Within PET-OMat-S (machine-learned potential), Ba2Rh2Zn in R-3m ((0001) plane strained biaxially by -2.4%) (remark: without LO-TO splitting) is found to have a highest Γ-point phonon frequency of 227 1/cm.
Within DFT (r2SCAN), Na2ThAs2 in P-3m1 (remark: without LO-TO splitting) is found to have a highest Γ-point phonon frequency of 199 1/cm.
Within hybrid DFT (HSE06), ZrGa2In in P4/mmm (remark: without LO-TO splitting) is found to have a highest Γ-point phonon frequency of 205 1/cm.
Within optB88-vdW, BiSbSe2Te in P21/m (at 3 gigapascals) (remark: without LO-TO splitting) is found to have a highest Γ-point phonon frequency of 181 1/cm. In the lab, BiSbSe2Te (alloy, R-3m) at ambient pressure shows a highest zone-centre phonon of 186.6 cm⁻¹ (5 K, Raman).
Within DFT (LDA), ordered Sn0.25Si0.25Ge0.5 in C2/m (remark: without LO-TO splitting) is found to have a highest Γ-point phonon frequency of 388 1/cm.
Within SOGGA, CoPdSi in F-43m (remark: without LO-TO splitting) is found to have a highest Γ-point phonon frequency of 389 1/cm.
Ti6O in P-31m was studied in GFN1-xTB (tight binding) (remark: without LO-TO splitting), where its highest Γ-point phonon frequency equals 316 1/cm.
Within PET-OMAD-S (machine-learned potential), K2ScRuO6 in Fm-3m (remark: without LO-TO splitting) is found to have a highest Γ-point phonon frequency of 819 1/cm.
PtCoO2 in R-3m was studied in PET-MAD-S 1.6 (machine-learned potential) (remark: without LO-TO splitting), where its highest Γ-point phonon frequency equals 715 1/cm. In experiments on it, the highest zone-centre phonon is 728 cm⁻¹ (delafossite, A1g, highest of Raman-active modes only, Raman scattering).
Ti2RhPtIn2 in P-6m2 was studied in SevenNet-l3i5 (machine-learned potential) (remark: without LO-TO splitting), where its highest Γ-point phonon frequency equals 207 1/cm.
ZnIn2HfO6 in R3 was studied in MACE-MPA-0 (machine-learned potential) (remark: without LO-TO splitting), where its highest Γ-point phonon frequency equals 635 1/cm.
PdNiGe in P4/nmm ([110] axis strained uniaxially by +1.5%) was studied in rev-vdW-DF2 (remark: without LO-TO splitting), where its highest Γ-point phonon frequency equals 284 1/cm.
NiPt in R-3m (+2.25% biaxial strain in the (10-10) plane) was studied in EAM (force field) (remark: without LO-TO splitting), where its highest Γ-point phonon frequency equals 238 1/cm.
Ba2SrIn2 in P-3m1 was studied in MACE-MPA-0 (machine-learned potential) (remark: without LO-TO splitting), where its highest Γ-point phonon frequency equals 109 1/cm.
YAsO4 in I41/a (on the lattice of ScAsO4) was studied in DFT-PBEsol (remark: without LO-TO splitting), where its highest Γ-point phonon frequency equals 886 1/cm. Measurements on unstrained YAsO4 (I41/amd) find a highest zone-centre phonon of 896 cm⁻¹ (Raman).
Sc3NbO in Pm-3m was studied in MACE-MPA-0 (machine-learned potential) (remark: without LO-TO splitting), where its highest Γ-point phonon frequency equals 393 1/cm.
Within DFT-PBEsol, GaPS2Se2 in P1 (remark: without LO-TO splitting) is found to have a highest Γ-point phonon frequency of 514 1/cm.
Within DFT-PBEsol, ordered Ba0.25Ca0.75Ge2 in R32 ([0001] axis strained uniaxially by -4.5%) (remark: without LO-TO splitting) is found to have a highest Γ-point phonon frequency of 255 1/cm.
In4AlP4As in I-4m2 was studied in DFT (r2SCAN) (remark: without LO-TO splitting), where its highest Γ-point phonon frequency equals 408 1/cm.
Within PET-OMat-S (machine-learned potential), SrAg2InGe in Imm2 (remark: without LO-TO splitting) is found to have a highest Γ-point phonon frequency of 183 1/cm.
ThSi2-type YSi2 ((110) plane strained biaxially by +1.5%) was studied in PET-OMat-S (machine-learned potential) (remark: without LO-TO splitting), where its highest Γ-point phonon frequency equals 377 1/cm.
Within rVV10, In2ZrF6 in P-3m1 (biaxially strained by -3.6% in the (0001) plane, cell otherwise fixed) (remark: without LO-TO splitting) is found to have a highest Γ-point phonon frequency of 555 1/cm.
CuIrSnS4 in Imma was studied in DFT-PBEsol (remark: without LO-TO splitting), where its highest Γ-point phonon frequency equals 385 1/cm.
Within hybrid DFT (HSE06), PtTe in P63/mmc (remark: without LO-TO splitting) is found to have a highest Γ-point phonon frequency of 151 1/cm. In the lab, PtTe (R-3m) shows a highest zone-centre phonon of 185.1 cm⁻¹ (film, Raman).